{"compound": "Na2ScO6I(11-20) surface", "space_group": "R-3", "system": "5.5 Å thick", "method": "r²SCAN+D3(BJ)", "ionization potential [eV]": 5.8}
{"compound": "ordered CuInSe1.25S0.75", "space_group": "Imm2", "method": "PET-MAD-S 1.6 (machine-learned potential)", "formation energy [eV/atom]": -0.6}
{"compound": "LaSc5Rh4", "space_group": "P4/mmm", "method": "PBEsol", "volume [Å³/atom]": 19}
{"compound": "TiV2WN2(010) surface", "space_group": "Imm2", "system": "8.4 Å thick", "method": "r²SCAN+SOC", "work function [eV]": 3.8}
{"compound": "ordered In0.25Ga0.25Al0.5N", "space_group": "C2/m", "system": "neutral Ga_In, pure-element reservoirs, 32-atom supercell", "method": "HSE06", "remark": "doubtful: it includes the strain energy of another functional's geometry", "formation energy [eV]": -1.1}
{"compound": "ZrSn2S2Se4", "space_group": "P3m1", "system": "Pb_Sn (next to 3 S and 3 Se), 1 of 8 replaced", "method": "HSE06+D3(BJ)", "remark": "doubtful: it includes the strain energy of another functional's geometry", "substitution energy [eV]": 1.4}
{"compound": "Sc2IrO6", "space_group": "P4_2/mnm", "method": "HSEsol+SOC", "calculated band gap [eV]": 0.0}
{"compound": "Sr2Pd4GeAs3", "space_group": "P-4m2", "method": "HSE06", "density of states within about 0.4 eV of the Fermi level [states/eV per atom]": 0.412}
{"compound": "Ti6ZnGa", "space_group": "P4/mmm", "system": "neutral Zn_Ti (next to 4 Ga and 8 Ti), pure-element reservoirs, 32-atom supercell", "method": "MS1", "remark": "doubtful: it includes the strain energy of another functional's geometry", "formation energy [eV]": 0.2}
{"compound": "KNaPdSe2", "space_group": "Cmc21", "system": "(110) surface, 3.6 Å film", "method": "PBEsol", "calculated smallest direct gap [eV]": 0.997}
{"compound": "YPd9In2", "space_group": "P4/mmm", "system": "Ag_Pd (site 4 of 4), 1 of 18 replaced", "method": "r2SCAN", "substitution energy [eV]": 0.2}
{"compound": "CoNiCu3", "system": "(11-20)-oriented film, roughly 7 angstroms thick", "method": "PBEsol", "magnetic moment [μB/atom]": 0.4}
{"compound": "Ag2HgSnS2Se2", "space_group": "C2", "method": "PET-MAD-S 1.6 (machine-learned potential)", "bulk modulus [GPa]": 46}
{"compound": "BeZnTe2", "space_group": "P3m1", "method": "PBEsol", "bulk modulus [GPa]": 54}
{"compound": "BaMgZn2Al2", "space_group": "P-3m1", "system": "In substituting for Zn, 1 in 8", "method": "PBEsol", "substitution energy [eV]": 0.0}
{"compound": "Sc2PtPdGa4", "space_group": "Amm2", "system": "(010) surface, 10.6 Å film", "method": "r2SCAN", "surface energy [J/m2]": 1.6}
{"compound": "ZrCu3(0001) surface", "space_group": "P6_3/mmc", "system": "8.4 Å thick", "method": "r2SCAN", "work function [eV]": 4.3}
{"compound": "palmierite-type Ba3Nb2O8", "system": "Zr_Ba (4-fold site), 1 of 6 replaced", "method": "r²SCAN+D3(BJ)", "substitution energy [eV]": 4.5}
{"compound": "MoCr", "space_group": "Fd-3m", "system": "(311) surface, 5.4 Å film", "method": "WC", "remark": "doubtful: it includes the strain energy of another functional's geometry", "surface energy [J/m2]": 3.7}
{"compound": "La4Ga2Al", "space_group": "R-3m", "system": "(10-11) surface, 13.3 Å film", "method": "HSE06", "calculated band gap [eV]": 0.0}
{"compound": "Ba3MgLa3Se8", "space_group": "R-3m", "system": "neutral Mg_Se (5-fold site), periodic cell with 30 atoms", "method": "r2SCAN", "mean outward shift of the defect site's first shell of neighbours [Å]": 0.254, "largest shift of a host atom [Å]": 0.821}
{"compound": "GeSi3C3Sn", "space_group": "Pm", "system": "neutral V_Ge, pure-element reservoirs, 32-atom supercell", "method": "SevenNet-l3i5 (machine-learned potential)", "formation energy [eV]": 1.2}
{"compound": "ordered RbLiZn0.5Cd0.5Se2", "space_group": "C222", "method": "SCAN+rVV10", "calculated band gap [eV]": 2.2}
{"compound": "MgNi2In", "system": "(10-10)-oriented film, thickness ≈ 11 Å, indices referred to the ordered cell, Tl substituted for the outermost In", "method": "PBEsol", "density of states within about 0.2 eV of the Fermi level [states/eV per atom]": 0.685}
{"compound": "ordered BeSe0.5Te0.5", "space_group": "P-4m2", "system": "neutral Be_i, pure-element reservoirs, 32-atom supercell", "method": "MACE-MPA-0 (machine-learned potential)", "formation energy [eV]": 2.6}
{"compound": "HfMoGe", "space_group": "P31m", "system": "W_Hf, 1 of 9 replaced", "method": "PBEsol", "density of states within about 0.4 eV of the Fermi level [states/eV per atom]": 0.816}
{"compound": "RhPt8", "space_group": "I4/mmm", "method": "v2-sregTM", "density of states within about 0.4 eV of the Fermi level [states/eV per atom]": 1.569}
{"compound": "CrB-type YSi", "space_group": "Cmcm", "method": "WC", "density of states within about 0.4 eV of the Fermi level [states/eV per atom]": 0.556}
{"compound": "YbAl2Ge2(0001) surface", "space_group": "P-3m1", "system": "13.5 Å thick", "method": "HSE06", "remark": "doubtful: it includes the strain energy of another functional's geometry", "surface energy [J/m2]": 0.9}
{"compound": "K2TlBr3(010) surface", "space_group": "Immm", "system": "16.3 Å thick", "method": "SCAN", "calculated smallest direct gap [eV]": 4.080}
{"compound": "monazite-type bismuth(III) phosphate", "method": "r2SCAN", "lattice constant a [Å]": 6.488, "lattice constant b [Å]": 6.965, "lattice constant c [Å]": 8.175, "β of the conventional cell [°]": 126.5, "expt.": "b = 6.941 Å (300 K, powder neutron diffraction, on the paper's own axes)"}
{"compound": "CaZrTeO6", "space_group": "P312", "system": "N_O, 1 of 18 replaced", "method": "HSE06", "calculated widest gap near the Fermi level [eV]": 2.993, "calculated gap between filled and empty levels [eV]": 2.993, "net spin moment of the cell [μB]": 1, "largest spin moment on one atom [μB]": 0.722}